DFT results

| Formula | Space group | Case | expt. | Functional | Remark | Result |
|---|---|---|---|---|---|---|
| Ta$_{3}$CN$_{2}$ | No. 44 | biaxial ε$_{∥}$ = +3%, (001) plane | - | PW91 | - | density of states within about 0.4 eV of the Fermi level 0.234 states/eV per atom |
| Al$_{3}$Os$_{2}$ | No. 139 | - | - | GGA-PBE | - | volume 14.0 Å³ per atom |
| TaAl2 | Fm-3m | - | - | GGA-PBE | - | formation energy 0.56 eV per atom |
| WCu$_{2}$ZnO$_{4}$ | No. 123 | - | - | PBE+U | - | density of states within about 0.2 eV of the Fermi level 0.447 states/eV per atom |
| h-MgO | - | - | MgO (Fm-3m): volume = 9.34 Å³/atom (diffraction) | WC | - | volume 11.3 Å³ per atom |
| B1 HfN | - | - | - | rSCAN | - | density of states within about 0.2 eV of the Fermi level 0.299 states/eV per atom; mean Fermi velocity 11.07 10⁵ m/s |
| NiMnP$_{2}$S$_{6}$ | - | two-dimensional crystal, uniaxial strain ε$_{xx}$ = -1%, x ∥ shortest lattice vector | - | SevenNet-l3i5 (machine-learned potential) | - | energy relative to the unstrained cell 0.455 meV/atom; uniaxial stress, positive in tension -0.484 N/m |
| ordered SnW$_{0.5}$Mo$_{0.5}$Se$_{4}$ | No. 44 | - | - | rev-vdW-DF2 | - | formation energy -0.25 eV per atom |
| ordered Ta$_{0.25}$Nb$_{0.75}$As$_{0.5}$P$_{0.5}$ | No. 25 | +2.4% strain applied along the [001] axis | - | r2SCAN meta-GGA | - | density of states within about 0.2 eV of the Fermi level 0.158 states/eV per atom; energy relative to the unstrained cell 5.356 meV/atom; uniaxial stress, positive in tension 4.474 GPa |
| Zn3PbTe4 | P63mc | - | - | GGA-PBEsol | - | calculated smallest direct gap 1.033 eV |
| AgAuTe | Cmcm | - | - | GGA-PBEsol | - | formation energy 0.07 eV per atom |
| GeSc2SeTe3 | Imm2 | - | - | vdW-DF-cx | - | calculated smallest direct gap 0.235 eV |
| ZrSiC$_{2}$ | No. 160 | - | - | GGA-PBE | - | lowest optical phonon at the zone centre (negative if imaginary) 135.7 cm⁻¹ |
| ordered AuAsS$_{1.5}$Te$_{0.5}$Se | No. 8 | - | - | GGA-PBE | - | density of states within about 0.2 eV of the Fermi level 0.372 states/eV per atom |
| WNbO$_{4}$ | No. 65 | biaxial ε$_{∥}$ = +3%, (001) plane | - | GGA-PBE | without LO-TO splitting | highest zone-center phonon frequency 586 cm⁻¹ |
| ordered Si$_{0.5}$Ge$_{0.5}$ | No. 44 | +1.6% strain applied along the [100] axis | - | HSE06 hybrid DFT | - | calculated smallest direct gap 0.823 eV |
| vaterite CaCO$_{3}$ (Ama2 model) | - | - | CaCO3 (calcite, R-3c): static permittivity = 8 (300 K) | GGA-PBE | - | static dielectric constant 8.4 |
| ordered Ta$_{0.8}$Nb$_{0.2}$C | No. 166 | - | - | r2SCAN meta-GGA | - | formation energy -0.72 eV per atom |
| VC | P-6m2 | - | VC (Fm-3m): volume = 9.14 Å³/atom (diffraction) | MACE-MPA-0 (machine-learned potential) | - | volume 9.4 Å³ per atom |
| ordered Sn$_{0.5}$Si$_{0.5}$Pb$_{4}$ | No. 8 | - | - | GGA-PBEsol | - | lowest optical phonon at the zone centre (negative if imaginary) 12.84 cm⁻¹ |
| GeSi$_{2}$ | No. 164 | +1.2% strain applied along the [1$\bar{1}$00] axis | - | GFN1-xTB (tight binding) | - | mean electron effective mass 0.32 electron masses |
| PbSnSSe | - | two-dimensional crystal, isotropic in-plane strain of -1.5% | - | GLLB-SC | - | mean electron effective mass 0.18 electron masses |
| NiCu3Al3 | Cm | - | - | GGA-PBEsol | - | shortest distance from Ni to its first shell of neighbours 2.463 Å; longest distance from Ni to its first shell of neighbours 3.099 Å |
| SnTiPb$_{2}$O$_{6}$ | No. 123 | - | - | GGA-PBE | - | lattice constant a 4.060 Å; lattice constant c 8.061 Å; density 8.459 g/cm³; mean distance to the nearest neighbour 2.156 Å |
| B$_{6}$P | No. 166 | - | band gap = 3.35 eV | GGA-PBE | - | calculated band gap 2.48 eV |
| ordered CeTe$_{0.5}$S$_{0.5}$ | No. 123 | biaxial ε$_{∥}$ = +1%, (100) plane | - | GGA-PBEsol | - | net magnetic moment 0.34 μB per atom |
| InGa3N4 | Amm2 | -1.5% biaxial strain in the (010) plane, other dimensions held | - | GGA-PBE | - | hole mass (harmonic mean over directions) 0.271 m_e; energy relative to the unstrained cell 7.115 meV/atom; mean in-plane stress, positive in tension -5.929 GPa |
| Nb2S3Se | P3m1 | +2% biaxial strain in the (0001) plane, other dimensions held | - | r2SCAN meta-GGA | - | density of states within about 0.2 eV of the Fermi level 0.892 states/eV per atom |
| Sn$_{2}$LaNaO$_{6}$ | No. 121 | biaxial ε$_{∥}$ = -2%, (110) plane | - | MACE-MPA-0 (machine-learned potential) | - | energy relative to the unstrained cell 10.13 meV/atom; mean in-plane stress, positive in tension -6.326 GPa |
| TaInSr$_{2}$O$_{6}$ | No. 12 | - | - | GGA-PBE | - | shortest distance from Sr to its first shell of neighbours 2.516 Å; longest distance from Sr to its first shell of neighbours 2.639 Å |
| Ga2NAs | R3m | - | - | GGA-PBE | - | density of states within about 0.2 eV of the Fermi level 0.136 states/eV per atom; mean Fermi velocity 4.139 10⁵ m/s |
| tetragonal TiSrO$_{3}$ | No. 140 | +2% strain applied along the [001] axis | unstrained TiSrO3 (perovskite, I4/mcm): band gap = 3.26 eV (single crystal, 3 K, optical absorption) | GGA-PBEsol | - | calculated smallest direct gap 2.014 eV |